MnSc₂Se₂S₂ (Cm) by hybrid DFT (HSE06) -> formation enthalpy -1.77 eV atom⁻¹
Ga₄SnO₈ (C2/m), temperature: 300 by Boltzmann equation in the hybrid HSE06 -> orientationally averaged κ_ph at T = 300 K from the BTE with HSE06 force constants 13.09 W/m-K, smallest eigenvalue of the HSE06 κ_l tensor at 300 K 8.18 W/m-K, ratio of the largest to the smallest principal lattice thermal conductivity at 300 K calculated with the HSE06 hybrid functional 2.4, mean phonon Γ/ω (HSE06, 300 K) 1.4 %, relative coherence contribution to the lattice thermal conductivity at 300 K (BTE, HSE06) 2.74 %
Ba3MgTe2S3 (P63/mcm), (11-20) surface by r²SCAN+rVV10 -> specific surface energy 0.50 J/m^2
MgSnVO₃F₃ (Pca2₁) by DFT (r2SCAN) -> K_0 143 GPa
Ti₃W (Fm3̄m) by DFT (r2SCAN) -> volume 16.5 Å^3/atom
Sn₃As₃P (I2₁3) by hybrid DFT (HSE06) -> volume 27.1 Å^3/atom
MgBe₄Se₅(310) (Cmc2₁) by r²SCAN+rVV10 -> specific surface energy 0.60 J/m^2
WSi₂ (Fddd) by DFT (r2SCAN) -> net spin moment 0.00 μB/atom
BaLaTi₂O₅N (P1) by DFT (r2SCAN) -> formation enthalpy -3.21 eV atom⁻¹
Ba₄In₁₀Sn₁₃ (I4̄3m) by DFT (r2SCAN) -> volume 33.1 Å^3/atom
K2ZnSb (R3m) by DFT (r2SCAN) -> shear elastic modulus 7 GPa, Young modulus 18 GPa
Ga5Sb4P (P21), temperature: 300 by Boltzmann equation in PET-MAD, on a structure that the potential relaxed and DFT didn't -> off-diagonal share of the lattice thermal conductivity at 300 K in an MLIP-based BTE calculation 1.53 %, Γ_4ph/Γ_total of heat-carrying modes (300 K, BTE, ML potential) 8.6 %, phonon MFP at 50% of cumulative κ_L at 300 K from the Boltzmann transport equation with an MLIP 385.5 nm, phonon thermal conductivity along a at 300 K from the BTE with MLIP force constants 14.16 W/m-K, lattice thermal conductivity κ_b at 300 K from BTE calculations with an ML potential 13.29 W/m-K, κ_ph ∥ c (300 K, BTE, ML potential) 14.09 W/m-K
Hg6GeTe4S4 (F-43m) by hybrid DFT (HSE06) -> calculated band gap 0.43 eV
Zn₃BeS₄ (I4̄2m) by DFT (r2SCAN) -> K_0 83 GPa
Ti2V4C5 (R-3m) by DFT (r2SCAN) -> theoretical density 5.50 g/cm3, energy above the lowest-energy combination of other phases 66 meV atom⁻¹, energy of cohesion 6.71 eV atom⁻¹, Fermi-level density of states 0.40 per eV per atom
MgRu₂B₂ (P4/mbm) by DFT-PBEsol -> net spin moment 0.00 μB/atom
Co₅CdIn₁₀ (Pm) by DFT (r2SCAN) -> calculated band gap 0.00 eV
Li5Tl2 (R-3m) by DFT (r2SCAN) -> volume 18.6 Å^3/atom; vs experiment: volume 18.71 Å³/atom (diffraction)
LaBiO₂Se (I4₁/amd) by hybrid DFT (HSE06) -> net spin moment 0.00 μB/atom
TlCuSb₂Te₄ (R3m) by r²SCANh -> calculated band gap 0.85 eV
Fe₄CoNi (P3̄m1) by DFT (r2SCAN) -> maximum on-site magnetic moment 3.04 μB, J_s 2.36 T, Fermi-level spin polarization magnitude 57 %, ferromagnetic stabilization energy relative to the lowest competing magnetic order 73 meV per magnetic atom
TaWB2 (I-4m2) by DFT (r2SCAN) -> shear elastic modulus 224 GPa, Young modulus 548 GPa
PdSe2 (Pa-3) by hybrid DFT (HSE06) -> calculated band gap 0.00 eV; vs experiment: PdSe2 (Pbca): band gap 0.4 eV (powder, resistivity)
Cs4Rb4Po (I4/m) by DFT (r2SCAN) -> theoretical density 2.20 g/cm3, energy of cohesion 1.21 eV atom⁻¹